## GaAlSe3 in Cm
PET-MAD-S 1.6+D3(BJ) (machine-learned potential) results
bulk modulus: 59 GPa

## α-tellurium dioxide, neutral V(O), 24-atom cell
DFT-PBE results
largest shift of a host atom: 0.230 Å

## WMo3Se3S3Te2 in Pm, neutral Te vacancy (next to 1 Mo and 2 W), 24-atom cell
r2SCAN+rVV10 results
computed widest gap near the Fermi level: 0.501 eV
computed gap between filled and empty levels: 0.501 eV

## MnNi2Al in Fm-3m
DFT (LDA) results
density of states within about 0.2 eV of the Fermi level: 0.688 states/eV per atom
mean Fermi velocity: 4.085 10⁵ m/s
spin polarisation near the Fermi level: -32.25 %
largest spin moment on one atom: 3.217 μB

## ordered Sn0.5Ge0.5Te (010) in Cm, 6.4 Å film
HSE06@PBE results
computed band gap: 0.88 eV

## LaBi3Al4O12 in Im-3m
DFT-PBEsol results
energy of formation: -2.48 eV/atom

## FeTi in Pm-3m
PET-OMat-S (machine-learned potential) results
bulk modulus: 183 GPa

## zinc blende Sn0.5Ge0.5 (110), 11.0 Å film, hydrogen-capped
PW91 results
electron affinity: 4.24 eV

## AlIn5WO12 in P1
DFT-PBEsol results
remark: doubtful: it includes the strain energy of another functional's geometry
energy of formation: -1.94 eV/atom

## germanium phosphide in C2/m
optB86b-vdW results
computed smallest direct gap: 0.383 eV
expt.: band gap 0.9 eV

## ordered Mg0.75Zn0.25O in P4/mmm, neutral V(O) (site 3 of 3), under +1.6% of biaxial strain in the (001) plane, 32-atom cell, from the pure elements
PBE+D3(BJ) results
remark: doubtful: it includes the strain energy of another functional's geometry
defect formation energy: 5.55 eV

## YSeH (11-20) in P-6m2, 3.8 Å film
HSE06@PBE results
ionization energy: 6.18 eV

## CdIn2Se3S in P1
hybrid DFT (HSE06) results
remark: doubtful: it includes the strain energy of another functional's geometry
energy of mixing from CdIn2Se4 and CdIn2S4 in the I-4 structure: 1.894 meV/atom

## yttrium hexaboride in Pm-3m
DFT (r2SCAN) results
lattice constant a: 4.090 Å
expt.: a = 4.102 Å (CaB6 type, polycrystal, prepared by borothermal method)

## L12 Ag3Au in Pm-3m
DFT-PBEsol results
volume: 16.7 Å³/atom

## PbSnSTe in R3m, As substituting for Te, 1 in 7
DFT-PBE results
computed widest gap near the Fermi level: 0.238 eV
computed gap between filled and empty levels: 0.000 eV